formula, symmetry, system, functional, remark, result, measured
KNaTaAsO6, F-43m, -, PBE, -, mean electron effective mass 0.36 m_e, -
stannite copper cadmium tin sulphide, -, "point defect V(Cd)⁰, 32-atom cell, μ_i = μ_i(pure element)", WC, doubtful: it includes the strain energy of another functional's geometry, formation energy 2.17 eV, -
ZnIn2Se4, I-4, "neutral In vacancy (site 2 of 2), under -1% of biaxial strain in the (001) plane, 35-atom cell", PBE, -, net spin moment of the cell 1 μB; largest spin moment on one atom 0.126 μB, -
TaNbP2, Cm, -, LDA, -, formation energy -1.09 eV/atom, -
rock-salt TiN, Fm-3m, "Zr substituting for Ti, 6.25% Zr", PBE, -, density of states within about 0.4 eV of the Fermi level 0.388 states/eV per atom, -
Mo2SSeTe2, P3m1, -, PBE+D3(BJ), -, lattice constant a 3.347 Å; lattice constant c 13.04 Å, -
(101̄0)-oriented wurtzite mercury(II) sulfide surface, P6₃mc, 3.7 Å thick film, r²SCAN, -, electron affinity 4.48 eV, -
rhombohedral GaAlAsSb, R3m, -, PET-OMAD-S (machine-learned potential), without LO-TO splitting, highest zone-center phonon frequency 350 cm-1, -
PtPb, P63/mmc, "(10-10) surface, 14.9 Å film", PBE, doubtful: it includes the strain energy of another functional's geometry, surface energy 0.65 J/m2, -
tetragonal lanthanum aluminum germanide (LaAlGe), I4₁md, -, SevenNet-0 (machine-learned potential), -, formation energy -0.73 eV/atom, -
(112̄0)-oriented rhombohedral K₄PtPd surface, R3̄m, 5.4 Å thick film, PET-MAD-S 1.6 (machine-learned potential), -, surface energy 0.24 J/m2, -
(110)-oriented tetragonal CoRhAl₂ surface, P4/mmm, 8.3 Å thick film, PBE, -, mean distance to the nearest neighbour 2.477 Å; distance between the film's outermost nuclei 6.341 Å; shortest distance between two atoms 2.402 Å, -
(112̄0)-oriented hexagonal KSr₂AsI₂ surface, P6̄m2, 6.7 Å thick film, PBEsol+D3(BJ), -, ionization energy 2.07 eV, -
(110)-oriented rocksalt hafnium(IV) carbide surface, Fm3̄m, 4.9 Å thick film, PBEsol, -, density of states within about 0.2 eV of the Fermi level 0.493 states/eV per atom, -
(010)-oriented orthorhombic InGaAlAs₃ surface, Imm2, 4.2 Å thick film, RPBE, -, calculated smallest direct gap 1.403 eV, -
(110)-oriented tetragonal Pb₂SSe surface, P4mm, 18.4 Å thick film, HSE06, -, calculated band gap 1.38 eV, "bulk PbS0.5Se0.5 (alloy, Fm-3m): band gap = 0.33 eV (300 K)"
monoclinic InAlO₃, Cm, -, PBE, doubtful, lattice constant a 12.41 Å; β of the conventional cell 97.87 °; mean distance from In to its 4 nearest neighbours 2.109 Å, -
orthorhombic SiGe, Iba2, -, LDA, doubtful: it includes the strain energy of another functional's geometry, energy of mixing from Si and Ge in the Ia-3 structure 15.42 meV/atom, -
PbSi₃C₃Sn, -, "point defect V(C)⁰ (site 1 of 3) in a sheet, 32-atom supercell", PBE, doubtful, work function 3.81 eV, -
(112̄0)-oriented trigonal LuYO₃ surface, P3m1, 7.2 Å thick film, BLYP, -, calculated smallest direct gap 2.895 eV, -
Li2CrO3, Cc, "(010) surface, 8.4 Å film", PBE, -, ionization energy 4.88 eV, -
(010)-oriented monoclinic Mg₃ZnO₄ surface, C2/m, 7.5 Å thick film, PBEsol, -, ionization energy 4.64 eV, -
iridium (Ir), -, "(111) surface slab, thickness ~11 Å, Pd replacing the outermost Ir atoms", PBEsol, -, density of states within about 0.2 eV of the Fermi level 1.000 states/eV per atom, -
rhombohedral MgZn₃O₄, R3m, -, SevenNet-l3i5 (machine-learned potential), -, volume 12.4 Å³/atom, -
monoclinic ScInSi₂O₇, C2, -, PBEsol, -, calculated band gap 3.61 eV, -
W2SeTe3, C2/m, "sheet, 2 layers", PBEsol, -, electron affinity 3.83 eV, -
hexagonal WTiSe₂Te₂, P6̄m2, "point defect P(Se), x_P = 25%", rev-vdW-DF2, -, density of states within about 0.4 eV of the Fermi level 0.668 states/eV per atom, -
trigonal AlIn₂Ga₉N₁₂, P31m, -, SCAN, -, mean electron effective mass 0.16 m_e, -
(112̄0)-oriented hexagonal NiPt surface, P6̄m2, 5.4 Å thick film, vdW-DF-cx, -, work function 5.05 eV, -
trigonal CdZrSb₂, P3m1, -, PBEsol, -, elastic constant C33 87.34 GPa; elastic constant C44 22.27 GPa; Poisson's ratio (Hill average) 0.370, -
Ga2Al2SbP3, P3m1, -, LDA, doubtful: it includes the strain energy of another functional's geometry, formation energy -0.33 eV/atom, -
(110)-oriented tetragonal PtAl surface, P4/mmm, 11.4 Å thick film, EAM (force field), -, surface energy 1.35 J/m2, -